Simulation summary

Task: estimate the PBEsol result for SnSi4C5 (space group P3m1).
Answer: C13 60.68 GPa, C33 495.6 GPa and C44 125.3 GPa

Q: What does PBE+D3(BJ) give for TiHfN2Cl2 (space group Pmm2)?
A: The lowest ω_opt(Γ) (< 0 if imaginary) is 86.47 cm-1.

Task: estimate the SevenNet-l3i5 (machine-learned potential) result for α-cristobalite SiO2 (space group P4_12_12).
Answer: lowest ω_opt(Γ) (< 0 if imaginary) 27.99 cm-1

Q: What does r2SCAN give for InZr2C MAX phase (+1.5% biaxial strain in the (0001) plane)?
A: The lattice strain Δd/d_0 of the (0001) planes is -0.779 %.

Task: estimate the PBEsol result for AuGaAl (space group F-43m).
Answer: cell parameter a 6.022 Å, mass density 8.933 g cm⁻³, average nearest-neighbour interatomic distance 2.608 Å, smallest first-neighbour distance of gallium 2.608 Å and distance from Ga to its farthest first-shell neighbor 2.608 Å

Task: estimate the PBE result for 4H-RuBaO3 (remark: doubtful).
Answer: electronic DOS in a window of about ±0.4 eV centered on the Fermi energy 0.595 states/eV per atom

Task: estimate the PBE0 result for HgCdSSe (space group P3m1).
Answer: computed direct gap E_g,dir 1.456 eV

Q: What does PBEsol give for L12 Al3Lu (-1% biaxial strain in the (001) plane)?
A: The lowest ω_opt(Γ) (< 0 if imaginary) is 183.9 cm-1.

Q: What does SevenNet-0 (machine-learned potential) give for CdSnCs2I6 (space group P4/m) (+1.5% biaxial strain in the (100) plane)?
A: The E_strained − E_unstrained is 1.561 meV per atom and the average in-plane stress (tensile positive) is 0.356 GPa.

Q: What does PBEsol give for CdRbSb (space group P4/nmm) (+2.4% biaxial strain in the (001) plane)?
A: The lowest ω_opt(Γ) (< 0 if imaginary) is 41.22 cm-1.

Task: estimate the PBEsol result for Ni3PtFe2Mn2 (space group Amm2) (-0.5% uniaxial strain along [100]).
Answer: distance from Mn to its farthest first-shell neighbor 2.650 Å and average strain perpendicular to the loading direction 0.076 %

Task: estimate the r2SCAN result for Pd3Pt2Ge2Si3 (space group P3m1) (at 10 GPa).
Answer: cell parameter a 3.573 Å, c-axis length 14.24 Å, mass density 9.903 g cm⁻³, average nearest-neighbour interatomic distance 2.417 Å, smallest first-neighbour distance of silicon 2.295 Å and distance from Si to its farthest first-shell neighbor 2.822 Å

Task: estimate the LDA (VWN) result for L12 LaPd3 (space group Pm-3m) (-3% biaxial strain in the (001) plane, other dimensions held) (remark: doubtful).
Answer: electronic DOS in a window of about ±0.2 eV centered on the Fermi energy 0.227 states/eV per atom

Task: estimate the PBE result for CuRb5Se3 (space group P-62m) (+3% biaxial strain in the (11-20) plane, other dimensions held) (remark: doubtful: the gap is so narrow that the bands may be inverted).
Answer: CBM effective mass 0.21 m_0

Q: What does PBEsol give for Au2NiIn (space group Pmmm) (remark: doubtful: the k-mesh, or the interpolation on it, may be too coarse)?
A: The b lattice parameter is 4.010 Å and the c-axis length is 4.012 Å.

Task: estimate the PBEsol result for FeNaO2 (space group C2/m) (-1% biaxial strain in the (001) plane).
Answer: cell parameter a 5.276 Å, c-axis length 5.609 Å, mass density 4.492 g cm⁻³, average nearest-neighbour interatomic distance 2.081 Å, smallest first-neighbour distance of oxygen 1.994 Å and distance from O to its farthest first-shell neighbor 2.085 Å
In experiments on unstrained FeNaO2 (phase not stated), the density is 4.05 g/cm³.

Q: What does SevenNet-l3i5 (machine-learned potential) give for CuInO3 (space group R3m)?
A: The cell volume per atom is 11.7 Å^3/atom.

Q: What does PBE give for MoWC2 (space group P3m1)?
A: The computed energy gap is 0.00 eV.
Experiment gives MoWC2 (hexagonal, P-6m2) a band gap of 0 eV (a metal, no gap).

Q: What does PBEsol+D3(BJ) give for Ga8Te2Se3S3 (space group P3m1)?
A: The formation energy from the elements is -0.50 eV atom⁻¹.

Q: What does LDA give for C40 VSi2 (space group P6422)?
A: The electronic DOS in a window of about ±0.2 eV centered on the Fermi energy is 0.581 states/eV per atom.

Q: What does HSE06@PBE give for ZrHfO4 (space group Pc)?
A: The computed energy gap is 6.04 eV.

Task: estimate the r2SCAN result for Ag.
Answer: cell volume per atom 17.4 Å^3/atom
Experiment gives it a volume of 17.05 Å³/atom (293 K, diffraction).

Q: What does PBEsol give for BaCaTi2O6 (space group P4/mmm) (+2.25% shear strain between [110] and [001])?
A: The E_strained − E_unstrained is 1.725 meV per atom and the shear stress τ is 2.077 GPa.

Task: estimate the MACE-MPA-0 (machine-learned potential) result for Ni2In-type Co2Ge.
Answer: cell volume per atom 11.7 Å^3/atom

Q: What does r2SCAN give for a freestanding sheet of CdTeMoO6 (+3% uniaxial strain in its plane, at right angles to a shortest lattice vector)?
A: The electron affinity χ is 4.79 eV.

Task: estimate the PET-OMat-S (machine-learned potential) result for WZ InP (+3% uniaxial strain along [0001]).
Answer: cell volume per atom 26.9 Å^3/atom
As measured, unstrained InP (F-43m) has a volume of 25.27 Å³/atom (diffraction).

Task: estimate the PBEsol result for AlGaSb2 (space group P3m1).
Answer: cell volume per atom 29.0 Å^3/atom

Q: What does HSEsol give for GaAuCl4 (space group C2/m)?
A: The computed energy gap is 2.29 eV.

Task: estimate the PBE+D3(BJ) result for Mo2S3Se (space group P3m1).
Answer: hole effective mass (harmonic mean over directions) 0.785 m_0

Q: What does rev-vdW-DF2 give for Ge2SbAsTe5 (space group P3m1) (+0.8% biaxial strain in the (0001) plane)?
A: The cell parameter a is 4.246 Å, the c-axis length is 16.75 Å, the mass density is 6.220 g cm⁻³, the average nearest-neighbour interatomic distance is 2.967 Å, the smallest first-neighbour distance of antimony is 3.014 Å and the distance from Sb to its farthest first-shell neighbor is 3.183 Å.

Q: What does GW (G0W0 from PBE) give for HfO2 (space group P4_2/nmc) (at 5 GPa)?
A: The computed direct gap E_g,dir is 6.221 eV.
As measured, HfO2 (phase not stated) at ambient pressure has a smallest direct gap of 5.9 eV.

Task: estimate the r2SCAN result for LaTiO2S (space group P4/mmm).
Answer: electronic DOS in a window of about ±0.2 eV centered on the Fermi energy 0.380 states/eV per atom